- soda niter (NaNO3), P = 2.5 GPa: PBEsol average electron effective mass 2.52 m_0
- Cd3Pb (space group Pm-3m): r2SCAN (remark: doubtful) density of electronic states g(E) within roughly 0.4 eV on either side of the Fermi level 0.398 states/eV per atom
- dolomite CaMgC2O6 (space group R-3), at 3 GPa: HSE06@PBE calculated min. direct gap 7.754 eV
- LaPb3 (space group Pm-3m), P = 8 GPa: PBE mean atomic volume 27.1 Å³ per atom; vs measured: LaPb3 (Pm-3m) at ambient pressure: volume 30.16 Å³/atom (diffraction)